## rhombohedral Sc₄CdCu₂Zn [R-3m]
PBEsol results
energy of formation: -0.3 eV per atom

## monoclinic CdHgZn₆Te₈ [Cm]
r2SCAN results
lattice constant a: 30.01 Å
lattice constant b: 4.386 Å
lattice constant c: 7.587 Å
density: 5.932 g/cm³
mean distance to the nearest neighbour: 2.671 Å
β of the conventional cell: 104.6 °

## MnNi15 [Pm-3m]
r2SCAN results
calculated band gap: 0.0 eV

## orthorhombic nickel digermanide [Cmce], biaxially strained by -1% in the (010) plane
MACE-MPA-0 (machine-learned potential) results
volume: 15 Å³ per atom

## Be2Zn5S7 [R3m]
HSE06 results
calculated smallest direct gap: 3.688 eV
hole mass (harmonic mean over directions): 0.545 m_e

## orthorhombic Pd₃S [Cmcm], (010) plane strained biaxially by +2%, remaining dimensions unchanged
HSE06 results
density of states within about 0.2 eV of the Fermi level: 0.206 states/eV per atom

## Ru2Ir9Co [P4/mmm]
PBEsol+SOC results
remark: doubtful
largest spin moment on one atom: 0.556 μB

## orthorhombic Ta₆MoW₄Ru [Imm2]
r2SCAN+rVV10 results
density of states within about 0.4 eV of the Fermi level: 0.532 states/eV per atom

## orthorhombic Rb₂Cu₂STe [Amm2], uniaxially strained by +1.5% along [010]
HSE06 results
calculated band gap: 2.6 eV

## tetragonal SrScSb [I4/mmm]
SevenNet-l3i5 (machine-learned potential) results
elastic constant C44: 18.08 GPa
Poisson's ratio (Hill average): 0.306
longitudinal speed of sound in a polycrystal: 3.801 km/s
transverse speed of sound in a polycrystal: 2.010 km/s
elastic Debye temperature: 214.6 K

## hexagonal Eu₂Zn₂SiGe [P-6m2]
mBEEF results
spin polarisation near the Fermi level: 93.43 %
largest spin moment on one atom: 6.691 μB

## tetragonal ZrSnSe₂S₂ [P-4], biaxially strained by +2.4% in the (110) plane
PBEsol results
hole mass (harmonic mean over directions): 1.215 m_e
energy relative to the unstrained cell: 2.517 meV/atom
mean in-plane stress, positive in tension: 0.693 GPa

## trigonal NbMn₈Fe₃ [P3m1]
PBEsol results
remark: doubtful
density of states within about 0.4 eV of the Fermi level: 1.278 states/eV per atom
spin polarisation near the Fermi level: -3.73 %
largest spin moment on one atom: 1.920 μB

## cubic Hf₄GaSe₈ [F-43m]
r2SCAN results
density: 7.514 g/cm³
mean distance to the nearest neighbour: 2.563 Å
lattice constant a: 10.78 Å
mean distance from the Se site to its first shell of neighbours: 2.672 Å

## rhombohedral La₂CF₂ [R-3m]
r2SCAN+rVV10 results
mean electron mass: 0.57 electron masses

## In2SbAs [P-6m2], at 1 GPa
r2SCAN results
density of states within about 0.4 eV of the Fermi level: 0.408 states/eV per atom

## tetragonal Pt₅NiAu₄ [P4/mmm]
EAM (force field) results
remark: doubtful: it relaxed to a cell whose proportions differ from the given one's by over 8%
elastic constant C44: 59.40 GPa
Poisson's ratio (Hill average): 0.413
longitudinal speed of sound in a polycrystal: 3.700 km/s
transverse speed of sound in a polycrystal: 1.421 km/s
elastic Debye temperature: 193.4 K

## hexagonal Fe₂GaC [P-6m2], biaxially strained by -1% in the (10-10) plane
r2SCAN results
volume: 10 Å³ per atom

## monoclinic Ba₂BiNbO₆ [C2/m]
SevenNet-0+D3(BJ) (machine-learned potential) results
remark: without LO-TO splitting
top optical phonon: 737 cm⁻¹

## CmPd3 [Pm-3m], +1.5% uniaxial strain along [110]
PBEsol results
net moment: 0.0 μB per atom

## trigonal TaW₂S₂Se₄ [P3m1]
SCAN results
density of states within about 0.2 eV of the Fermi level: 0.436 states/eV per atom

## TaSe2 [R3m], at 6 GPa
r2SCAN+D3(BJ) results
volume: 20 Å³ per atom
experiment: TaSe2 (P63/mmc) at ambient pressure: volume = 21.75 Å³/atom (diffraction)

## tetragonal YGe₂ [I4₁/amd]
PET-OMat-S (machine-learned potential) results
shear modulus (Hill average): 16.33 GPa
Young's modulus (Hill average): 45.26 GPa
elastic constant C11: 105.8 GPa
elastic constant C12: 58.95 GPa
elastic constant C13: 38.34 GPa
elastic constant C33: 111.4 GPa

## rhombohedral Sc₈ZrN₆ [R-3], at 4.5 gigapascals
HSE06 results
volume: 14 Å³ per atom